Simulation summary

PBE+D3(BJ) predicts that trigonal Re2S3Se (space group #156) (external pressure of 1.5 GPa) has a calculated band gap of 0.0 eV. GGA-PBE gives rhombohedral Zn6MgSe7 (space group #160) ((0001)-plane biaxial strain: +0.8%) a mean electron mass of 0.10 m_e. GW (G₀W₀@LDA) gives ReO3-type WO3 (+2% uniaxial strain parallel to [001]) a calculated smallest direct gap of 2.172 eV. Experiment gives unstrained WO3 (P21/c) a smallest direct gap of 3.5 eV (direct optical gap, photoelectrochemical). GGA-PBE gives tetragonal PbLi2NAs (space group #123) ((001)-plane biaxial strain: -1%) a strain normal to the (001) plane of 0.489 %. PBE+U gives orthorhombic MnCuCs3O4 (space group #63) a net moment of 0.4 μB/atom. PET-MAD-S 1.6 (machine-learned potential) gives hexagonal SnCs4PI3 (space group #187) an energy of formation of -1.2 eV/atom. r²SCAN predicts that Pd6Ge2Si (space group P-6) (-3.6% biaxial strain in the (0001) plane) has a density of states within about 0.2 eV of the Fermi level of 0.223 states/eV per atom, an energy relative to the unstrained cell of 17.69 meV/atom and a mean in-plane stress, positive in tension of -5.705 GPa. Stillinger-Weber (force field) gives trigonal ZnHgCd2S4 (space group #156) (P3m1 chemical order, 30% hetero-pairs) an elastic constant C44 of 30.53 GPa, a highest zone-centre vibration of the computed cell of 441.4 cm⁻¹ and an energy relative to the P3m1 order with 20% unlike pairs of 0.942 meV/atom. GGA-PBE predicts that tetragonal Ni2YB2C (space group #139) (-3% uniaxial strain parallel to [001]) has a lattice constant a of 3.584 Å, a lattice constant c of 10.09 Å, a density of 6.148 g/cm³, a mean distance to the nearest neighbour of 1.855 Å, a shortest distance from Y to its first shell of neighbours of 2.535 Å and a longest distance from Y to its first shell of neighbours of 2.535 Å. Experimentally, unstrained Ni2YB2C (I4/mmm) has a = 3.528, c = 10.546 Å (polycrystal, X-ray diffraction). PET-OMat-S (machine-learned potential) gives tetragonal CrWO6 (space group #123) a volume of 14 Å³/atom. GGA-PBE gives tetragonal WHfO4 (space group #123) ((110)-plane biaxial strain: +2%) a volume of 11 Å³/atom. vdW-DF-cx predicts that cubic Ta3HfC4 (space group #221) has a volume of 11 Å³/atom. HSE predicts that orthorhombic Zn4HgSe4Te (space group #44) ((001)-plane biaxial strain: -1.2%) has a calculated smallest direct gap of 1.286 eV. SevenNet-l3i5 (machine-learned potential) gives ZrNbSe2Te2 (space group P2/m) an energy of formation of -0.8 eV/atom. GGA-PBE predicts that a two-dimensional structure of Sb2Te3 has a mean in-plane Young's modulus of the sheet of 55.66 N/m. GGA-PBEsol gives trigonal CuNiSbAs (space group #156) a density of 8.087 g/cm³, a mean distance to the nearest neighbour of 2.458 Å, a lattice constant a of 3.888 Å, a lattice constant c of 5.003 Å and a mean distance from the Ni site to its 8 nearest neighbours of 2.508 Å.